MoSeS [P-3m1], neutral S interstitial, 36-atom cell, from the pure elements
functional: r2SCAN+D3(BJ)
formation enthalpy: 1.4 eV

rhombohedral Bi2Se3 [R-3m], sheet, 1 layer
functional: rSCAN
conduction band minimum below the vacuum level: 5.0 eV

SnSiGe2(010) surface [Fmm2], film thickness: 9.9 Å, termination: H
functional: GGA-PBEsol
ionization potential: 4.5 eV

Ti4Zr4N5 [P-4m2], C-for-N substitution (C_{N}) (next to 2 Ti and 4 Zr), 20% C doping
functional: rSCAN
density of states within about 0.4 eV of the Fermi energy: 0.553 states/eV per atom

Pd2TeSe2S, ultrathin sheet
functional: GGA-PBEsol
calculated electronic band gap: 1.1 eV

1T-hafnium(IV) sulfide, ultrathin sheet, 1-layer slab
functional: HSE06@PBE
conduction band minimum below the vacuum level: 4.8 eV

zincblende SiGe(110) surface [F-43m], film thickness: 7.9 Å, termination: H
functional: HSEsol
calculated minimum vertical band gap: 1.828 eV

Ta2NbHf2C5 [Imm2]
functional: GGA-PBE
cell volume per atom: 12 Å³ per atom

NbTa2C3(010) surface [Immm], t_film = 4.5 Å
functional: GGA-PBE
density of states within about 0.2 eV of the Fermi energy: 0.391 states/eV per atom

ScYN2(110) surface [P4/mmm], t_film = 11.7 Å
functional: PET-OMAD-S (machine-learned potential)
surface energy γ: 1.1 J/m²

hafnon (hafnium(IV) silicate)
functional: GGA-PBE
cell volume per atom: 11 Å³ per atom
experiment: volume = 10.73 Å³/atom (diffraction)

Sc2YN3(010) surface [C2/m], t_film = 4.9 Å
functional: PET-OMat-S (machine-learned potential)
surface energy γ: 2.4 J/m²